PBE+D4 predicts that CsCl-type CsAu (space group Pm-3m) (+2.4% uniaxial strain along [001], other dimensions held) (remark: without LO-TO splitting) has a highest zone-center phonon frequency of 54 cm⁻¹.

DFT (PBEsol) gives Ga2B3P5 (space group Imm2) (-2.4% uniaxial strain along [001]) an energy relative to the unstrained cell of 5.277 meV/atom and a uniaxial stress, positive in tension of -4.752 GPa.

MACE-MPA-0 (machine-learned potential) gives LaLuScAlO6 (space group R3) a formation energy of -3.44 eV per atom.

DFT (PBE) gives IrRu (space group Pm-3m) a formation energy of 0.59 eV per atom.

DFT (PBE) gives Ti2SrBaO6 (space group Fm-3m) (-1.2% biaxial strain in the (001) plane) a computed band gap of 1.81 eV. Experimentally, Ba0.5Sr0.5TiO3 (alloy, Pm-3m) has an optical gap of 3.05 eV (film, spin-coated at 5500 rpm on Si, annealed at 850 C, Tauc plot from reflectance).

PET-MAD-S 1.6 (machine-learned potential) predicts that wurtzite GaP (+4.5% biaxial strain in the (11-20) plane, other dimensions held) (remark: without LO-TO splitting) has a highest zone-center phonon frequency of 329 cm⁻¹. Experiment gives unstrained GaP (zinc blende, F-43m) a highest zone-centre phonon of 367 cm⁻¹ (Raman spectroscopy).

DFT (PBEsol) predicts that anatase-type SnO2 (space group I41/amd) (-1.2% biaxial strain in the (001) plane) has a static dielectric constant of 9.5. As measured, unstrained SnO2 (P42/mnm) has a static permittivity of 12.6.

SCAN gives K2NCl (space group P-6m2) (remark: doubtful: it includes the strain energy of another functional's geometry) a formation energy of -1.03 eV per atom.

DFT (PBE) gives Co6TiGe3Si3 (space group P3m1) (-3% biaxial strain in the (0001) plane, other dimensions held) a net magnetic moment of 0.05 μB per atom.

DFT (PBE) gives Hf3N2O3 (space group Cmcm) (-1.5% uniaxial strain along [100]) a hole mass (harmonic mean over directions) of 0.885 m_e.

DFT-LDA gives Pb2SrIrO6 (space group Fm-3m) (at 9 GPa) a computed band gap of 0.00 eV.

optB86b-vdW predicts that VTiO4 (space group Pmc21) (remark: doubtful: it includes the strain energy of another functional's geometry) has a formation energy of -2.83 eV per atom.

DFT (PBEsol) gives wurtzite ZnSe (space group P63mc) (-0.75% biaxial strain in the (0001) plane) (remark: doubtful) a mean electronic relative permittivity of 7.230 and a long-wavelength refractive index (mean over directions) of 2.689. Experiment gives unstrained ZnSe (F-43m) an electronic permittivity of 6.1 (300 K) and a refractive index of 2.66 (at 588 nm).

DFT (PBEsol) gives GeSi2O6 (space group C2) (remark: doubtful) a longest distance from O to its first shell of neighbours of 1.760 Å.

WC gives GaAlAs2 (space group Pm) (remark: doubtful: it includes the strain energy of another functional's geometry) an energy relative to the Cm order of 0.408 meV/atom.

DFT (PBEsol) gives SnHf2SiO8 (space group Imm2) a volume of 11.2 Å³ per atom.

DFT-LDA gives Ag4CuAl5 (space group P-6m2) (+3.38% shear strain between [11-20] and [0001]) a density of states within about 0.2 eV of the Fermi level of 0.267 states/eV per atom, an energy relative to the unstrained cell of 2.331 meV/atom and a shear stress of 1.363 GPa.

PBEsol+D3 gives K4BiPO5 (space group Amm2) a volume of 20.9 Å³ per atom.

DFT (PBEsol) predicts that ordered Hf0.25Ti0.75S2 (space group P4/mmm) (at 5 GPa) has a largest spin moment on one atom of 0.234 μB.

MACE-MPA-0+D3(BJ) (machine-learned potential) predicts that ZnCdSSe (space group P3m1) (at 6 GPa) has a lowest optical phonon at the zone centre (negative if imaginary) of 38.16 cm⁻¹.

DFT (PBE) gives In2PSb (space group P3m1) (on the lattice of In2AsSb) (remark: doubtful) a density of states within about 0.2 eV of the Fermi level of 0.060 states/eV per atom.

PET-OMat-S (machine-learned potential) gives NiCoRu2Si8 (space group P2/m) (at 3 GPa) a volume of 13.9 Å³ per atom.

MACE-MPA-0 (machine-learned potential) predicts that Al2PtCo (space group P3m1) (remark: without LO-TO splitting) has a highest zone-center phonon frequency of 349 cm⁻¹.

DFT-LDA predicts that SnTiS4 (space group I-4) (+3% uniaxial strain along [001], other dimensions held) has a lowest optical phonon at the zone centre (negative if imaginary) of 67.74 cm⁻¹.

DFT (PBE) gives ZnCd3O4 (space group P-43m) (+1% biaxial strain in the (111) plane, other dimensions held) an energy relative to the unstrained cell of 1.864 meV/atom.

PET-OMAD-S+D3(BJ) (machine-learned potential) predicts that Al4Te2SeS (space group Cm) has a bulk modulus of 34 GPa.

r2SCAN meta-GGA gives a sheet of BiSbSe3 (-1.2% biaxial strain in its plane) (remark: doubtful) a hole mass (harmonic mean over directions) of 1.388 m_e.

DFT (PBE) gives chalcopyrite ZnSiAs2 (space group I-42d) (-1% biaxial strain in the (100) plane) a mean electron effective mass of 0.34 electron masses.

rev-vdW-DF2 gives h-BN (+2% uniaxial strain along [11-20]) an energy relative to the unstrained cell of 8.948 meV/atom and a uniaxial stress, positive in tension of 15.87 GPa.

DFT (PBEsol) predicts that CuNaSe (space group P4/nmm) (+2% uniaxial strain along [110]) (remark: without LO-TO splitting) has a highest zone-center phonon frequency of 197 cm⁻¹.

DFT (PBE) gives LiNbO2 (space group P63/mmc) (-0.5% biaxial strain in the (0001) plane) a static dielectric constant of 15.5.

LAK gives SnIn2Ag4Sb (space group Pmm2) (remark: doubtful: it relaxed to a cell whose proportions differ from the given one's by over 8%) a density of states within about 0.2 eV of the Fermi level of 0.409 states/eV per atom.